First-principles data

| Formula | Symmetry | System | Theory | Remark | Result | experiment |
|---|---|---|---|---|---|---|
| RbLiNb₂O₆ | R32 | - | SevenNet-0 (machine-learned potential) | - | lowest optical phonon frequency at Γ (imaginary shown as negative) -233.6 cm^-1 | - |
| Cd₄HgTe₅ | Imm2 | +0.5% uniaxial strain along [100] | Stillinger-Weber (force field) | - | E_strained − E_unstrained 0.134 meV atom⁻¹; uniaxial stress (+ tensile, − compressive) 0.257 GPa | - |
| KLaSn₂O₆ | P4/mmm | - | PBEsol+SOC | - | average electron effective mass 0.21 mₑ | - |
| Nb₄SeTe₇ | Pm | - | r2SCAN+rVV10 | doubtful: it includes the strain energy of another functional's geometry | ΔH_f -0.52 eV per atom | - |
| InGaO₃ | R3̄ | -1.6% biaxial strain in the (0001) plane | HSE06@PBE | - | calculated lowest direct bandgap 3.567 eV | unstrained InGaO3 (β-Ga2O3 type, C2/m): band gap 3.3 eV (approximate) |
| Sc4YInN6 | Pm | - | PBEsol | - | harmonic mean of the directional hole effective masses 0.407 mₑ; Hill shear modulus 135.5 GPa; E_VRH 330.3 GPa; Voigt-Reuss-Hill Poisson ratio ν_VRH 0.219; longitudinal wave velocity of the polycrystalline aggregate 8.329 km/s | - |
| tantalum nitride (TaN) | Fm3̄m | on the lattice of ZrN | PBEsol | - | Voigt-Reuss-Hill Poisson ratio ν_VRH 0.331; longitudinal wave velocity of the polycrystalline aggregate 4.725 km/s; polycrystalline shear wave velocity 2.377 km/s; Debye temperature from elastic wave velocities 348.4 K | - |
| AlB₃As₄ | P4̄3m | - | PBEsol | - | calculated lowest direct bandgap 0.787 eV | - |
| boron phosphide (BP) | Fmm2 | - | GFN1-xTB (tight binding) | - | energy relative to wurtzite 499.7 meV atom⁻¹ | - |
| Ta₃NbCN₃ | Cm | - | PBEsol | - | average volume per atom 13.0 Å3/atom | - |
| SrCaTi2O6 | I-42m | +0.5% uniaxial strain along [110] | r2SCAN | - | average transverse strain -0.107 % | - |
| zirconium silicon sulfide (ZrSiS) | P4/nmm | +1.2% biaxial strain in the (001) plane | PBEsol | - | (001) out-of-plane strain -0.692 % | - |
| Si₄GeSn₃ | Cm | -3% biaxial strain in the (001) plane | PBEsol | - | calculated band gap E_g 0.00 eV | - |
| Sr2ZrFeO6 | Fm-3m | +1.6% uniaxial strain along [110], other dimensions held | PBE | - | net spin moment 0.20 Bohr magnetons per atom | - |
| Ga₅Al₃Se₈ | P3m1 | +2.25% shear strain between [1-100] and [0001] | HSE06@PBE | - | calculated lowest direct bandgap 1.950 eV | - |
| GeSiN₂O | Cm | +2% uniaxial strain along [010] | LDA | - | average electron effective mass 0.58 mₑ | - |
| titanium nitride bromide (TiNBr) | Cmmm | at 6 GPa | PBE | - | average volume per atom 15.6 Å3/atom | TiNBr (Pmmn) at ambient pressure: volume 18.26 Å³/atom (diffraction) |
| cubic strontium stannate | - | - | PBE | without LO-TO splitting | highest-frequency Γ mode without LO–TO splitting 653 cm^-1 | - |
| AlGaN2 | P4/mmm | -0.5% uniaxial strain along [110] | r2SCAN | - | E_strained − E_unstrained 0.207 meV atom⁻¹; uniaxial stress (+ tensile, − compressive) -1.510 GPa | - |
| SiAs₂CSe₅ | P3m1 | on the lattice of GeAs2CSe5 | rev-vdW-DF2 | - | avg. NN distance r_NN 2.553 Å; average nearest-neighbor distance at the 6-coordinate Si site 2.654 Å | - |
| HfSnS₄ | P3̄m1 | - | PBE+D3(BJ) | - | average volume per atom 22.1 Å3/atom | - |
| Nb₄CN₃ | C2/m | C2/m order | PBEsol | - | calculated band gap E_g 0.00 eV | - |
| MgCd₂ZnO₄ | P3m1 | -1.5% biaxial strain in the (11-20) plane | PBE | - | a-axis lattice constant 3.418 Å; c lattice constant 11.22 Å; density ρ 5.448 g/cc; avg. NN distance r_NN 2.037 Å; shortest Mg nearest-neighbour distance 1.955 Å; longest Mg bond length in the first coordination shell 2.064 Å | - |
| ZrSeTe | - | ultrathin sheet | PBE | - | electronic DOS in a window of about ±0.2 eV centered on the Fermi energy 0.214 states/eV per atom; average in-plane Young's modulus Y_2D 45.43 N/m | - |